First-principles data

PbGeO2 [Pc], sheet, 1 layer by r2SCAN+rVV10 (remark: doubtful: it includes the strain energy of another functional's geometry) → energy of formation -1.3 eV/atom
HfTa5N6 [C2/m] by SevenNet-0 (machine-learned potential) → energy of formation -1.2 eV/atom
rocksalt InP [Fm-3m] by PBEsol (remark: doubtful: it includes the strain energy of another functional's geometry) → energy of formation 0.0 eV/atom; vs measured: InP (F-43m): formation enthalpy = -88.7 kJ/mol, or -0.46 eV/atom (298 K)
1T-TiTe2 by LDA (remark: doubtful: it includes the strain energy of another functional's geometry) → energy of formation -0.8 eV/atom; vs measured: formation enthalpy = -50.9 kcal/mol
TaNbC2 [P-6] by revTPSS (remark: doubtful: it includes the strain energy of another functional's geometry) → energy of formation -0.2 eV/atom
MnP-type PtGe [Pnma] by LDA (remark: doubtful: it includes the strain energy of another functional's geometry) → energy of formation -0.4 eV/atom; vs measured: formation enthalpy = -90.79 kJ/mol (direct synthesis calorimetry)
MoSSe [P-3m1] by SCAN (remark: doubtful: it includes the strain energy of another functional's geometry) → energy of formation -0.8 eV/atom
CoCu [P-6m2] by vdW-DF-cx (remark: doubtful: it includes the strain energy of another functional's geometry) → energy of formation 0.2 eV/atom
ordered SnTe1.5Se0.5, ultrathin sheet by r2SCAN+D3(BJ) → energy of formation -0.1 eV/atom
YPb2TaO6 [Amm2] by SevenNet-l3i5+D3(BJ) (machine-learned potential) → energy of formation -2.3 eV/atom
Mo2CuNiAl8 [P4/mmm] by LDA → energy of formation -0.3 eV/atom
PdSe [P63/mmc] by LDA (remark: doubtful: it includes the strain energy of another functional's geometry) → energy of formation -0.3 eV/atom
cinnabar (HgS) by PBEsol (remark: doubtful) → energy of formation -0.2 eV/atom; vs measured: formation enthalpy = -58.2 kJ/mol (298 K, red form)
Zr4Sc2GaTe2 [Amm2] by PET-OMat-S (machine-learned potential) → energy of formation -0.6 eV/atom
ordered SnGeTe2.25S0.75 [P1] by rVV10 → energy of formation -0.2 eV/atom
Al2NP [R3m] by revPBE (remark: doubtful: it includes the strain energy of another functional's geometry) → energy of formation -0.6 eV/atom
HfP [Fm-3m] by PET-OMAD-S (machine-learned potential) → energy of formation -1.3 eV/atom
Y4O4Br3Cl [I4mm] by PBEsol (remark: doubtful: it includes the strain energy of another functional's geometry) → energy of formation -3.1 eV/atom
Zn6SeTe5 [P3m1] by revPBE (remark: doubtful: it includes the strain energy of another functional's geometry) → energy of formation -0.5 eV/atom
Ge2SiP3 [Cm] by PBE+D3(BJ) → energy of formation -0.1 eV/atom
NaBiSe2 [Fd-3m] by PBE+rVV10L (remark: doubtful: it includes the strain energy of another functional's geometry) → energy of formation -0.7 eV/atom
SrCl2 [Pnnm] by PET-OMAD-S (machine-learned potential) → energy of formation -2.5 eV/atom; vs measured: SrCl2 (Fm-3m): formation enthalpy = -828 kJ/mol (standard enthalpy, from Born-Haber cycle data)
YNi2Si2 [I4/mmm] by PBE → energy of formation -0.9 eV/atom
Ta3NbO10 [Pm] by LAK (remark: doubtful: it includes the strain energy of another functional's geometry) → energy of formation -3.0 eV/atom